Calculated properties

With DFT (PBEsol), we obtain for potassium indium hydride (K2InH5) (space group P4/mmm, No. 123) (remark: without LO-TO splitting) a top optical phonon of 1420 cm⁻¹.
Calculations on intermetallic W3Mn (space group Fm-3m, No. 225) with r2SCAN meta-GGA (remark: doubtful) yield a mean Fermi velocity of 4.355 10⁵ m/s.
With vdW-DF2, we obtain for As2GeMg2P2Pb (space group C2, No. 5) an energy of formation of -0.32 eV per atom.
Calculations on ordered InSi0.5Ge0.5S3 (space group Cm, No. 8) with DFT-LDA yield an energy of formation of -0.58 eV per atom.
With r2SCAN meta-GGA, we obtain for intermetallic Rh3Cu2In (space group P4/mmm, No. 123) a density of 10.89 g/cm³, a mean distance to the nearest neighbour of 2.602 Å, a lattice constant a of 3.067 Å, a lattice constant c of 8.920 Å and a mean distance from the Cu site to its 14 nearest neighbours of 2.766 Å.
With PBEsol+D3(BJ), we obtain for NaZnSeH (space group R-3m) (remark: doubtful: it includes the strain energy of another functional's geometry) an energy of formation of -0.55 eV per atom.
Calculations on Ti3MoNi2 (space group P4/mmm) with HSE06 hybrid DFT yield a volume of 14.1 Å³ per atom.
With r2SCAN meta-GGA, we obtain for CoCs2NiPdS4 (space group C2/m, No. 12) a mean electron mass of 1.07 electron masses.
With r2SCAN meta-GGA, we obtain for CoPt2 (space group C2/m) a theoretical band gap of 0.00 eV.
Calculations on BaGePRu2 (space group I4mm, No. 107) with MS-PBEl yield a volume of 20.6 Å³ per atom.
In the lab, unstrained ZnS (F-43m) shows a thermal conductivity of 27 W/(m K) (300 K). Calculations on zinc-blende ZnS (space group F-43m) (+2% uniaxial strain along [110]) with DFT (PBEsol) yield a lowest optical phonon at the zone centre (negative if imaginary) of 274.1 cm⁻¹, a mean lattice thermal conductivity at 300 K of 38.19 W/(m K) and a mean lattice thermal conductivity at 300 K with a single isotope of each element of 43.44 W/(m K).
Calculations on intermetallic BaCu2Al (space group R-3m, No. 166) (+0.75% uniaxial strain along [0001]) with HSE06 hybrid DFT yield a volume of 23.7 Å³ per atom.
With optPBE-vdW, we obtain for NiPd3Co4 (space group C222) a net moment of 1.11 μB per atom.
With MS0, we obtain for COTi4 (space group P2/m, No. 10) (on the lattice of Zr4CO) a density of states within about 0.2 eV of the Fermi level of 0.807 states/eV per atom.
With r2SCAN meta-GGA, we obtain for NaORb5STe (space group P4mm, No. 99) a volume of 42.2 Å³ per atom.
With DFT (PBEsol), we obtain for scandium aluminum nitride (ScAl2N3) (space group P-6m2, No. 187) (-1.5% uniaxial strain along [1-100]) a lowest optical phonon at the zone centre (negative if imaginary) of 154.8 cm⁻¹.
Calculations on GeSe2 (germanium diselenide) (space group Pa-3, No. 205) with r2SCAN meta-GGA yield a volume of 25.3 Å³ per atom.
Calculations on tantalum niobium sulfide (TaNb5S6) (space group P-31m, No. 162) with HSE06 hybrid DFT yield a density of states within about 0.4 eV of the Fermi level of 0.492 states/eV per atom, a shear modulus (Hill average) of 118.6 GPa, a Young's modulus (Hill average) of 298.0 GPa, a highest zone-centre vibration of the computed cell of 394.9 cm⁻¹, an energy of mixing from NbS and TaS in the P63/mmc structure of -2.735 meV/atom and a Poisson's ratio (Hill average) of 0.256.
With DFT (PBEsol), we obtain for Rb2MgCdF6 (space group Fm-3m) a volume of 15.1 Å³ per atom.
Calculations on tantalum vanadium carbide (Ta5VC6) (space group P-3m1, No. 164) with HSEsol yield a theoretical band gap of 0.00 eV.
With WC+SOC, we obtain for intermetallic TiRhPtAu (space group Pmmm, No. 47) (remark: doubtful: the average over energy may be far from the value at the Fermi level itself, and can even change the other way) a density of states within about 0.2 eV of the Fermi level of 0.425 states/eV per atom.
Calculations on yttrium hafnium nitride (YHf2N3) (space group P-3m1, No. 164) with DFT (PBEsol) (remark: without LO-TO splitting) yield a top optical phonon of 534 cm⁻¹.
With PET-MAD-S 1.6 (machine-learned potential), we obtain for niobium vanadium carbide (NbVC) (space group I-42d, No. 122) a bulk modulus of 246 GPa.
Calculations on Pt3Pd3Ge2Si (space group P-6) with DFT (PBEsol) (remark: without LO-TO splitting) yield a top optical phonon of 367 cm⁻¹.